DFT results

MgSc<sub>2</sub>Fe in P4/mmm, tetragonal, (001)-plane biaxial strain: -1% by revTPSS => theoretical E<sub>g</sub> 0.00 eV
ε-dititanium nitride, ε = -4.5% along [001], all other strain components zero by vdW-DF-cx => theoretical E<sub>g</sub> 0.00 eV
NaMg<sub>2</sub>AlSeS<sub>3</sub> in Cm, monoclinic, (010)-plane biaxial strain: -1% by mTASK => theoretical E<sub>g</sub> 5.88 eV
TiNi<sub>2</sub>Pd<sub>2</sub>Cu<sub>3</sub> in P4mm, tetragonal, same cell size and shape as MnNi<sub>2</sub>Pd<sub>2</sub>Cu<sub>3</sub> by r²SCAN-L => theoretical E<sub>g</sub> 0.00 eV
C2HgN2S2 in C2/m by DD-PBE0 => theoretical E<sub>g</sub> 4.36 eV
NiAuPd3Ga in P-6m2 by DFT-LDA => theoretical E<sub>g</sub> 0.00 eV
MoP2 in Cmc21, at 6 GPa by HISS => theoretical E<sub>g</sub> 0.00 eV; vs experiment: MoP2 (orthorhombic Cmc21) at ambient pressure: band gap 0 eV (metallic, no gap)
Ti<sub>3</sub>Sn in Pm-3m, cubic by AM05 => theoretical E<sub>g</sub> 0.00 eV
ScTa<sub>3</sub> in Fm-3m, cubic by sX-LDA => theoretical E<sub>g</sub> 0.00 eV
LiCd<sub>2</sub>GaS<sub>4</sub> in I-4, tetragonal, +4.5% (001) biaxial strain, out-of-plane dimension fixed by HSEsol => theoretical E<sub>g</sub> 2.49 eV
Fe3B in I-42m by DFT-LDA => theoretical E<sub>g</sub> 0.00 eV
MgHf<sub>3</sub>C in Pm-3m, cubic by HSE => theoretical E<sub>g</sub> 0.00 eV
Sr<sub>3</sub>LiPd<sub>3</sub> in Cmcm, orthorhombic, [010]–[100] shear strain: +5.4% by HSE => theoretical E<sub>g</sub> 0.00 eV
C<sub>6</sub>H<sub>14</sub>F<sub>2</sub>N<sub>2</sub>O<sub>10</sub>Sn<sub>2</sub> in P-1, triclinic, under an applied pressure of 3 GPa by r²SCAN+rVV10 => theoretical E<sub>g</sub> 2.78 eV
selenium (Se) in R-3m, rhombohedral, under an applied pressure of 8 GPa by HSE06+D3(BJ) => theoretical E<sub>g</sub> 0.00 eV; vs experiment: Se (phase not stated) at ambient pressure: band gap 1.86 eV (single crystal, indirect)
FeGe<sub>2</sub>F<sub>6</sub> in P-1, triclinic by evGW0@r²SCAN => theoretical E<sub>g</sub> 4.29 eV
NaSnCl3 in P1, on the lattice of AgSnCl3 by GW (G0W0@r²SCAN) => theoretical E<sub>g</sub> 4.84 eV
C<sub>10</sub>H<sub>6</sub>O<sub>2</sub> in P-1, triclinic by SCC-DFTB+LJ (tight binding) => theoretical E<sub>g</sub> 3.44 eV
Cr2AsTe6 in P-31m, on the lattice of Cr2SbTe6 by SCAN+rVV10 => theoretical E<sub>g</sub> 0.00 eV
ordered PbSe<sub>0.5</sub>Te<sub>0.5</sub> in P3m1, trigonal by SG4 => theoretical E<sub>g</sub> 0.82 eV; vs experiment: PbSe0.5Te0.5 (alloy, Fm-3m): band gap 0.3 eV (300 K, optical gap)
TiCu<sub>2</sub>Al<sub>5</sub> in I4/mmm, tetragonal by HSE12 => theoretical E<sub>g</sub> 0.00 eV
BeFe<sub>2</sub>Si in P4/mmm, tetragonal by vdW-DF2 => theoretical E<sub>g</sub> 0.00 eV
Rb2SrSn2S4 in C2/m by HSE => theoretical E<sub>g</sub> 1.35 eV
C<sub>14</sub>H<sub>12</sub>N<sub>2</sub>S<sub>4</sub> in P-1, triclinic by HSE06+D3(BJ) => theoretical E<sub>g</sub> 1.60 eV